| crystal | symmetry | system | experimental value | functional | remark | highest Γ-point phonon frequency [cm⁻¹] |
|---|---|---|---|---|---|---|
| AgInSnO4 | I-4, no. 82 | - | - | DFT-PBEsol | without LO-TO splitting | 685 |
| FeNi3Al4 | P4/mmm, no. 123 | - | - | EAM (force field) | without LO-TO splitting | 282 |
| AlB2P3 | P3m1, no. 156 | - | - | DFT-r2SCAN | without LO-TO splitting | 761 |
| Gd2O3 | C2/m | on the lattice of In2O3 | unstrained Gd2O3 (Ia-3): highest zone-centre phonon = 569 cm⁻¹ (powder, Raman) | DFT-r2SCAN | without LO-TO splitting | 726 |